Simulation summary

Q: What does HISS give for Cs2PtCl2Br2 (space group Pmm2) ((001) in-plane biaxial strain of -3%)?
A: The volume is 38.5 Å³ per atom.

Task: estimate the DFT-LDA result for α-PbO2-type SnO2 ((001) in-plane biaxial strain of +1.6%).
Answer: theoretical smallest direct gap 1.231 eV
When SnO2 (Pbcn) is measured, the band gap is 3.74 eV (film, optical transmission).

Task: estimate the SevenNet-0 (machine-learned potential) result for hafnium titanium tantalum nitride (Hf2TiTaN) (space group P4/mmm).
Answer: elastic constant C44 43.76 GPa, Poisson's ratio (Hill average) 0.348, longitudinal speed of sound in a polycrystal 4.293 km/s, transverse speed of sound in a polycrystal 2.072 km/s and elastic Debye temperature 268.1 K

Task: estimate the r²SCAN result for K2GeBr4 (space group C2/m).
Answer: volume 32.0 Å³ per atom

Q: What does DFT-LDA give for Ag2InBSe4 (space group I-4)?
A: The volume is 22.3 Å³ per atom.

Task: estimate the GGA-PBEsol result for yttrium zirconium niobium oxide (YZr2NbO8) (space group I-4).
Answer: mean electron effective mass 2.01 electron masses

Q: What does DFT-LDA give for Lu2TeSeH2 (space group P-6m2) (superlattice period 2 + 2)?
A: The volume is 15.7 Å³ per atom.

Q: What does r²SCAN give for PtCu2Al intermetallic (space group P2/m)?
A: The volume is 13.2 Å³ per atom.

Task: estimate the MACE-MPA-0+D3(BJ) (machine-learned potential) result for lanthanum silver telluride (LaAgTe2) (space group P-421m).
Answer: bulk modulus 33 GPa

Q: What does GGA-PBEsol give for hcp Cd (space group P63/mmc) (-0.75% uniaxial strain along [11-20])?
A: The resistivity at 300 K is 7.9 μΩ cm.
Experimentally, unstrained Cd (P63/mmc) has a resistivity of 7.3 μΩ cm (293 K, electrical conductivity).

Task: estimate the HISS result for zinc silicide (Zn3Si) (space group Pmm2) (lattice parameters set to Cu3Si values).
Answer: theoretical band gap 0.00 eV

Task: estimate the GGA-PBEsol result for MgPbSSe (space group P4/mmm) (on the lattice of MgCdSSe) (remark: without LO-TO splitting).
Answer: highest zone-center phonon frequency 253 cm⁻¹

Q: What does DFT-LDA give for lanthanum oxide (La4O) (space group Pm-3m) ((110) in-plane biaxial strain of -2.4%) (remark: without LO-TO splitting)?
A: The highest zone-center phonon frequency is 332 cm⁻¹.

Q: What does BEEF-vdW give for barium calcium silver arsenide (BaCaAg2As2) (space group P-3m1) ((11-20) biaxial strain, ε_∥ = +2%, ε_⊥ = 0)?
A: The lowest optical phonon at the zone centre (negative if imaginary) is 39.03 cm⁻¹.

Q: What does RPA@r2SCAN give for VTaNbIr intermetallic (space group F-43m)?
A: The formation energy is -0.39 eV per atom.

Q: What does r²SCAN give for calcium platinum gallium oxide (Ca2PtGaO6) (space group R-3)?
A: The lattice constant a is 5.488 Å, the lattice constant c is 12.97 Å, the density is 6.493 g/cm³, the mean distance to the nearest neighbour is 2.029 Å, the shortest distance from Ga to its first shell of neighbours is 1.962 Å and the longest distance from Ga to its first shell of neighbours is 1.962 Å.

Q: What does r²SCAN give for Zn2Al intermetallic (space group Cmmm)?
A: The density of states within about 0.2 eV of the Fermi level is 0.281 states/eV per atom.

Q: What does GGA-PBEsol give for In2GaP2Sb (space group P3m1)?
A: The formation energy is -0.10 eV per atom.

Q: What does r²SCAN give for Ni3Pd intermetallic (space group Fmmm)?
A: The lattice constant a is 5.107 Å, the lattice constant b is 5.113 Å, the lattice constant c is 7.196 Å, the density is 9.986 g/cm³, the mean distance to the nearest neighbour is 2.550 Å and the mean distance from Ni to its 12 nearest neighbours is 2.551 Å.

Task: estimate the r²SCAN result for ScCoZn intermetallic (space group Imma) (remark: without LO-TO splitting).
Answer: highest zone-center phonon frequency 318 cm⁻¹

Q: What does GGA-PBEsol give for MgCdZn3Se5 (space group Imm2)?
A: The volume is 24.2 Å³ per atom.

Q: What does PET-OMAD-S (machine-learned potential) give for SrMo2Si2C (space group P4/mmm) ([100]–[001] shear strain: +3.6%)?
A: The lowest optical phonon at the zone centre (negative if imaginary) is 139.4 cm⁻¹.

Task: estimate the rVV10 result for titanium tin selenide (TiSn3Se8) (space group P2/m) (+2.4% strain applied along the [100] axis).
Answer: volume 26.2 Å³ per atom

Task: estimate the AM05 result for FePtNi2 intermetallic (space group F222).
Answer: net magnetic moment 1.10 μB per atom

Q: What does HSE give for gold silver chloride (AuAgCl6) (space group R-3)?
A: The formation energy is -0.15 eV per atom.

Q: What does PET-MAD-S 1.6+D3(BJ) (machine-learned potential) give for barium gallium hydride (BaGa2H6) (space group R3m) (remark: without LO-TO splitting)?
A: The highest zone-center phonon frequency is 1847 cm⁻¹.

Task: estimate the GAM result for chromium silicide (CrSi2) (space group Fddd) ((001) in-plane biaxial strain of +1%) (remark: without LO-TO splitting).
Answer: highest zone-center phonon frequency 570 cm⁻¹
When unstrained CrSi2 (P6422) is measured, the highest zone-centre phonon is 456 cm⁻¹ (single crystal, 295 K, circularly polarised Raman).

Task: estimate the AM05 result for W2Al2SO7 (space group Imm2).
Answer: volume 11.1 Å³ per atom

Q: What does DSH give for calcium zirconium hafnium oxide (CaZrHf2O7) (space group C2)?
A: The theoretical smallest direct gap is 7.803 eV.

Q: What does HSE give for CrCu5 (space group Cmmm)?
A: The net magnetic moment is 0.00 μB per atom.

Q: What does PBEsol+U give for silver magnesium gallium oxide (AgMg2GaO4) (space group I-42m)?
A: The mean electron effective mass is 0.27 electron masses.

Q: What does GGA-PBEsol give for indium aluminum molybdenum oxide (InAlMo2O8) (space group P-3m1) ((0001) in-plane biaxial strain of +1%) (remark: without LO-TO splitting)?
A: The highest zone-center phonon frequency is 975 cm⁻¹.